{"formula": "K2BaMo2O8", "sg": "R-3m", "case": "uniaxial [1-100] strain of +1%", "xc": "DFT-PBEsol", "volume [Å^3/atom]": 17.0}
{"formula": "ordered Mg0.5Hg0.5O", "sg": "R-3m", "case": "at p = 8 GPa", "xc": "HSEsol", "volume [Å^3/atom]": 12.2}
{"formula": "LiBrF4", "sg": "I-4", "xc": "PET-MAD-S 1.6 (machine-learned potential)", "remark": "doubtful: it relaxed to a cell whose proportions differ from the given one's by over 8%", "volume [Å^3/atom]": 14.8}
{"formula": "CsScS2", "sg": "R-3m", "xc": "DFT-r2SCAN", "volume [Å^3/atom]": 26.0}
{"formula": "Ba2Mn2FeCoP4", "sg": "C222", "case": "at 9 GPa", "xc": "DFT-HSE06", "volume [Å^3/atom]": 16.2}
{"formula": "ordered CuScS0.5Te1.5", "sg": "C2", "case": "ε_biax = +0.5% in the (100) plane", "xc": "r2SCAN+D3(BJ)", "volume [Å^3/atom]": 23.0}
{"formula": "SrAg5", "sg": "P6/mmm", "xc": "SCAN+rVV10", "volume [Å^3/atom]": 21.1, "measured": "volume = 21.29 Å³/atom (diffraction)"}
{"formula": "CuAl2-type Ta2Ni", "sg": "I4/mcm", "case": "-1.5% biaxial strain in the (001) plane", "xc": "r2SCAN+SOC", "volume [Å^3/atom]": 15.1, "measured": "unstrained Ta2Ni (I4/mcm): volume = 15.69 Å³/atom (diffraction)"}
{"formula": "ordered Sn0.5Ge0.1Si0.4", "sg": "Imm2", "xc": "HISS", "volume [Å^3/atom]": 26.8}
{"formula": "NbMo2In9", "sg": "Fmmm", "xc": "PET-OMat-S (machine-learned potential)", "volume [Å^3/atom]": 20.9}
{"formula": "MnO", "sg": "Cmc21", "case": "ε_biax = -2% in the (001) plane", "xc": "DFT-PBEsol", "remark": "doubtful: it relaxed to a cell whose proportions differ from the given one's by over 8%", "volume [Å^3/atom]": 11.7, "measured": "unstrained MnO (Fm-3m): volume = 11.02 Å³/atom (diffraction)"}
{"formula": "BaCaPt2O6", "sg": "Amm2", "xc": "DFT-PBEsol", "volume [Å^3/atom]": 12.4}
{"formula": "MgScIrNi", "sg": "F-43m", "xc": "mBEEF", "volume [Å^3/atom]": 15.1}
{"formula": "MoSeTe", "sg": "P-3m1", "xc": "r2SCAN+rVV10", "volume [Å^3/atom]": 23.1}
{"formula": "YZr4O9", "sg": "P1", "case": "at p = 10 GPa", "xc": "DFT-HSE06", "volume [Å^3/atom]": 11.6}
{"formula": "Sc2In3GaN6", "sg": "C2/m", "xc": "PET-OMAD-S (machine-learned potential)", "volume [Å^3/atom]": 11.6}
{"formula": "LaGa2Al2", "sg": "Fmmm", "xc": "DFT-HSE06", "volume [Å^3/atom]": 20.4}
{"formula": "Ca4ZnO5", "sg": "I4", "xc": "DFT-PBEsol", "volume [Å^3/atom]": 12.8}
{"formula": "InGa2BAs4", "sg": "Cm", "xc": "DFT-r2SCAN", "volume [Å^3/atom]": 21.6}
{"formula": "Pb5CdS5Se", "sg": "P3m1", "xc": "DFT-HSE06", "volume [Å^3/atom]": 25.9}
{"formula": "Ti4Ta4CrMo", "sg": "P-1", "case": "ε_biax = -2.4% in the (001) plane", "xc": "PET-MAD-S 1.6 (machine-learned potential)", "volume [Å^3/atom]": 16.3}
{"formula": "Ba2SF2", "sg": "P-3m1", "xc": "DFT-r2SCAN", "volume [Å^3/atom]": 24.9}
{"formula": "1T-PdSe2", "sg": "P-3m1", "case": "at 1 GPa", "xc": "vdW-DF-C09", "volume [Å^3/atom]": 19.7, "measured": "PdSe2 (Pbca) at ambient pressure: volume = 21.20 Å³/atom (diffraction)"}
{"formula": "Zr3NbN4", "sg": "I4/mmm", "xc": "HISS", "volume [Å^3/atom]": 11.5}
{"formula": "VTa3Nb2C3", "sg": "P3m1", "xc": "PET-OMat-S (machine-learned potential)", "volume [Å^3/atom]": 13.6}
{"formula": "Mg2In", "sg": "P-62m", "xc": "PET-MAD-S 1.6 (machine-learned potential)", "remark": "doubtful: it relaxed to a cell whose proportions differ from the given one's by over 8%", "volume [Å^3/atom]": 22.3}
{"formula": "ordered Sn0.125Si0.875", "sg": "R3m", "xc": "mBEEF", "volume [Å^3/atom]": 21.6}
{"formula": "Ga2NP", "sg": "R3m", "case": "uniaxial [1-100] strain of -2%", "xc": "DFT-r2SCAN", "volume [Å^3/atom]": 15.5}
{"formula": "L21 Co2FeAl", "case": "uniaxial [001] strain of -3.6%", "xc": "DFT-HSE06", "volume [Å^3/atom]": 11.3}
{"formula": "HfW2C2", "sg": "Immm", "xc": "DFT-r2SCAN", "volume [Å^3/atom]": 12.8}
{"formula": "TiTaCr4", "sg": "F-43m", "case": "ε_biax = -2% in the (110) plane", "xc": "DFT-r2SCAN", "volume [Å^3/atom]": 13.2}
{"formula": "PbSnZn2Te4", "sg": "C2/m", "xc": "PET-MAD-S 1.6 (machine-learned potential)", "volume [Å^3/atom]": 28.1}